DFT results

When the (11-20) surface of magnesium cadmium zinc oxide (MgCdZnO3) (P3m1) (film thickness 9.4 Å) is calculated with GGA-PBE, the E_vac − E_CBM is 4.30 eV. We ran GGA-PBE on BiCuSeTe(010) surface (Pmc21) (film thickness 13.1 Å) and found that its E_vac − E_CBM is 4.49 eV. When Al4AsP2Sb(11-20) surface (R3m) (film thickness 10.1 Å) is calculated with revPBE, the E_vac − E_CBM is 4.27 eV. We ran r²SCAN on rutile O2V(001) surface (film thickness 4.2 Å) and found that its E_vac − E_CBM is 4.97 eV. When Cd substituting for Al (next to 1 Al and 3 S) in a sheet of Al2SeS (12.5% Cd) is calculated with r2SCAN+D3(BJ) (remark: doubtful), the E_vac − E_CBM is 6.17 eV. We ran GGA-PBE on the (001) surface of SnS2 (Fd-3m) (5.3 Å film) and found that its E_vac − E_CBM is 4.81 eV. In experiments on SnS2 (2H polytype, hexagonal layered, P-3m1), the electron affinity is 4.16 eV (single crystal, (001) face, 300 K, IPES and XPS secondary electron cut-off). We ran r²SCAN on the (100) surface of scandium tantalum oxide (ScTaO4) (Cmmm) (film thickness 6.7 Å) and found that its E_vac − E_CBM is 5.48 eV. When the (110) surface of barium zinc fluoride (BaZnF4) (Cmc21) (film thickness 4.0 Å) is calculated with GGA-PBEsol, the E_vac − E_CBM is 1.94 eV. When the point defect Pb_Ge in a sheet of GeS (1 of 16 replaced) is calculated with PBEsol+D3 (remark: doubtful), the E_vac − E_CBM is 3.52 eV. We ran GGA-PBEsol on α-LiNOSi(100) surface (film thickness 10.4 Å) and found that its E_vac − E_CBM is 2.43 eV. When a sheet of W3S4Se2 (Cm) (1 layer) is calculated with RPBE (remark: doubtful), the E_vac − E_CBM is 3.88 eV. When ordered In0.5Al0.5N(11-20) surface (P3m1) (film thickness 6.7 Å) is calculated with r²SCAN, the E_vac − E_CBM is 4.15 eV. When the neutral point defect V_Se in a sheet of gallium selenide (GaSe) (+2% in-plane biaxial strain, 36-atom supercell) is calculated with PBE+D3, the E_vac − E_CBM is 4.70 eV. We ran DFT-LDA on a 2D sheet of MoSSe3W (remark: doubtful) and found that its E_vac − E_CBM is 3.67 eV. When the (11-20) surface of Ca2SeTe (R-3m) (6.5 Å film) is calculated with GGA-PBE, the E_vac − E_CBM is 2.96 eV. We ran GGA-PBEsol on the (11-20) surface of Hg2STe (R3m) (6.6 Å film) and found that its E_vac − E_CBM is 4.47 eV. We ran GGA-PBEsol on AsHg2I(11-20) surface (R3m) (film thickness 4.5 Å) and found that its E_vac − E_CBM is 3.65 eV. When BInP2(11-20) surface (R3m) (film thickness 7.3 Å) is calculated with r²SCAN, the E_vac − E_CBM is 4.37 eV. When a 2D sheet of S5SeSn2Zr is calculated with WC (remark: doubtful), the E_vac − E_CBM is 5.64 eV. We ran r2SCAN+D3(BJ) on a 2D sheet of F2H4N2Sn (C2/m) (N = 2 layers) and found that its E_vac − E_CBM is 2.12 eV. When the (010) surface of GaAl3As3Sb (Cm) (8.1 Å film) is calculated with PBE+D3(BJ), the E_vac − E_CBM is 4.03 eV. We ran GGA-PBEsol on a (110) surface slab of As2Cd2O7 (≈11 Å thick, O → Se substitution at the outermost O sites) and found that its E_vac − E_CBM is 4.73 eV. We ran r²SCAN on zinc blende InSb(110) surface (F-43m) (film thickness 6.9 Å) and found that its E_vac − E_CBM is 4.35 eV. Experimentally, it has an electron affinity of 4.59 eV (single crystal, (110) face, photoelectric threshold minus gap). When the (100) surface of KLaTiO4 (P4/nmm) (7.6 Å film) is calculated with r²SCAN, the E_vac − E_CBM is 1.45 eV.